Computed values

DFT-PBEsol predicts that Ag2AlGaSSe3 [P1] has a directionally averaged hole effective mass (harmonic mean) of 0.306 m_e, an isotropic shear modulus μ (Hill approximation) of 17.54 GPa, a Young's modulus E in the Hill approximation of 46.83 GPa, a Poisson's ratio (Voigt–Reuss–Hill average) of 0.335 and a polycrystalline longitudinal elastic wave velocity v_l of 3.684 km s⁻¹.
DFT-HSE06 gives ordered ZnS0.6Te0.4 [No. 5] (uniaxially strained by -3% along [010]) a lowest zone-centre optic mode frequency (negative when imaginary) of 75.03 1/cm.
DFT-PBEsol gives LaOsGe3 [No. 107] a ΔH_f of -0.56 eV atom⁻¹.
r2SCAN+D3(BJ) predicts that KHIBr [No. 186] has an average ε_∞ of 2.522, an orientationally averaged refractive index in the long-wavelength limit of 1.588 and a n_e − n_o of 0.301.
DFT-HSE06 predicts that Sn2GeSi5 [P3m1] (+0.8% biaxial strain in the (0001) plane) has a lowest zone-centre optic mode frequency (negative when imaginary) of 50.48 1/cm.
r2SCAN+D3(BJ) gives PoTe3Se8 [No. 5] a ΔH_f of -0.02 eV atom⁻¹.
PET-OMat-S (machine-learned potential) gives LaNiCuSi [No. 186] a lowest zone-centre optic mode frequency (negative when imaginary) of 50.21 1/cm.
DFT (LDA) predicts that CoZn2Al6 [P-62m] has a ΔH_f of -0.17 eV atom⁻¹.
HISS+SOC predicts that GaAl3N2Sb2 [No. 156] has a density of electronic states g(E) within roughly 0.2 eV on either side of the Fermi level of 0.165 states/eV per atom.
r2SCAN+D3(BJ) gives AgGeSeS2 [No. 12] (ε_biax = -1.5% in the (001) plane) a lowest zone-centre optic mode frequency (negative when imaginary) of 33.57 1/cm.
DFT-r2SCAN predicts that MgCdGe2As4 [No. 82] (uniaxially strained by +1% along [100]) has a total energy per atom referenced to zero strain of 0.457 meV per atom and a uniaxial stress (+ tensile, − compressive) of 0.593 GPa.
vdW-DF2 gives FeIr2Rh [No. 119] (P = 4 GPa) a density of electronic states g(E) within roughly 0.2 eV on either side of the Fermi level of 0.977 states/eV per atom, a mean Fermi velocity ⟨v_F⟩ of 3.328 10⁵ m/s, a spin polarization near the Fermi level of 4.62 % and a maximum spin magnetic moment on a single atom of 2.951 Bohr magnetons.
PET-MAD-S 1.6 (machine-learned potential) predicts that In2GaAl3As6 [C222] has a mean atomic volume of 24.6 Å³/atom.
DFT (LDA) predicts that MgGe2 [No. 166] has a mean atomic volume of 20.1 Å³/atom.
HSEsol gives FeNi5Ga2 [No. 139] (remark: doubtful: it relaxed to a cell whose proportions differ from the given one's by over 8%) a density of electronic states g(E) within roughly 0.4 eV on either side of the Fermi level of 0.270 states/eV per atom, a spin polarization near the Fermi level of -15.22 %, a maximum spin magnetic moment on a single atom of 3.260 Bohr magnetons and a ΔH_mix relative to Fe3Ga (Pm-3m) and Ni3Ga (Pm-3m) of -11.43 meV per atom.
r2SCAN+D3(BJ) predicts that Sc3RhAl3Sn2 [P-62m] has a ΔH_f of -0.79 eV atom⁻¹.
revTPSS predicts that AlRhH6 [No. 166] has a ΔH_f of 0.36 eV atom⁻¹.
DFT-r2SCAN gives CaBeSe2 [Cm] (remark: doubtful) an electron effective mass m* of 0.68 m_e.
DFT-r2SCAN predicts that Rb2BiSbO4 [No. 5] has a directionally averaged hole effective mass (harmonic mean) of 2.240 m_e, a highest phonon frequency at q = 0 for the cell used in the calculation of 611.3 1/cm and a ΔH_mix relative to RbSbO2 (C2/c) and RbBiO2 (C2/c) of 0.104 meV per atom.
MN15 gives Na2HgSe2 [No. 139] a calculated minimum direct energy gap of 3.625 eV.
DFT-r2SCAN gives Ba2BiNbO6 [No. 12] (uniaxially strained by +1.6% along [001]) a maximum first-shell bond length around barium of 2.859 Å and a ⟨ε_⊥⟩ of -0.515 %.
DFT-r2SCAN gives Fr2BaCl4 [No. 139] (remark: doubtful) a directionally averaged hole effective mass (harmonic mean) of 2.864 m_e.
DFT-PBEsol predicts that LiIO3 [No. 173] has a mean atomic volume of 12.9 Å³/atom. Measurements on it find a volume of 13.44 Å³/atom (diffraction).
HISS+SOC predicts that ordered TaSi0.5Ge1.5 [No. 8] has a density of electronic states g(E) within roughly 0.2 eV on either side of the Fermi level of 0.208 states/eV per atom.
MACE-MPA-0 (machine-learned potential) gives CrSnS2 [No. 166] (remark: not the ground state; without LO-TO splitting) a highest phonon wavenumber at q = 0 (without LO–TO splitting) of 292 1/cm.
DFT-HSE06 predicts that Y2RuSi2 [No. 127] has a mean atomic volume of 18.9 Å³/atom.
LC-ωPBE gives rutile TiO2 a calculated E_gap of 8.77 eV. Experimentally, TiO2 (P42/mnm) has a band gap of 3.05 eV (rutile, 298 K).
DFT-PBEsol gives Ca4PCl5 [No. 12] a crystallographic density D_x of 2.288 g/cm³, an average nearest-neighbor distance ⟨d_NN⟩ of 2.760 Å, a cell parameter a of 17.34 Å, a b-axis length of 4.058 Å, a c-axis lattice parameter of 7.919 Å and an angle β between the conventional lattice vectors a and c of 106.2 °.
DFT-r2SCAN gives TiHf2O6 [No. 162] a ΔH_f of -3.42 eV atom⁻¹.
DFT-PBEsol gives Hf5W [P4/mmm] a density of electronic states g(E) within roughly 0.2 eV on either side of the Fermi level of 1.457 states/eV per atom, an isotropic shear modulus μ (Hill approximation) of 46.74 GPa, a Young's modulus E in the Hill approximation of 124.3 GPa, a c11 of 192.8 GPa, a c12 of 90.26 GPa and a c13 of 100.2 GPa.
AM05 predicts that Zr3Ge3Ta2C2 [No. 69] has a density of electronic states g(E) within roughly 0.4 eV on either side of the Fermi level of 0.731 states/eV per atom.
DFT-HSE06 gives LaBiGa2O6 [No. 146] a calculated E_gap of 4.44 eV.